crystal	space group	system	theory	remark	net magnetic moment μ [μB per atom]	expt.
As2 Mn2 Sr1	#164	biaxially strained by +2% in the (0001) plane	LDA (VWN)	not the ground state	0.97	-
Li3CuV2O6	C2/m	-	r²SCAN	-	0.17	-
C2 Co1 Fe4 Ge1	#140	-	GGA-PBE	-	0.60	-
Co1 Fe2 Pt1	#160	-	LDA	-	1.81	-
Be1 Cl1 Mn1 P1	#8	-	rev-vdW-DF2	-	0.00	-
Co1 Fe2 Ni3 Pd2	#12	biaxially strained by +1.6% in the (010) plane	GGA-PBEsol	-	1.27	-
MnFeCo4Ni2	P3m1	+2% biaxial strain in the (0001) plane, other dimensions held	GGA-PBEsol	-	1.10	-
Li1 Mn1 S2	#166	biaxially strained by -2.25% in the (10-10) plane	WC	not the ground state	0.99	-
Fe1 Pt1	#166	-	GGA-PBE	-	1.58	Fe1 Pt1 (L1_0, P4/mmm): saturation moment per atom 1.7 μB (approximate value, magnetometry)
L12-ordered Fe3Pt	-	-2% axial strain in the [001] direction	GGA-PBEsol	-	1.99	unstrained Fe0.75Pt0.25 (alloy, Fm-3m): saturation moment per atom 2.02 μB (experiment)
Sr2MnFeO6	P4/mmm	-	GGA-PBE	-	0.67	-
Al1 Cl2 Fe1 O2	-	2D slab	GGA-PBE	not the ground state	0.82	-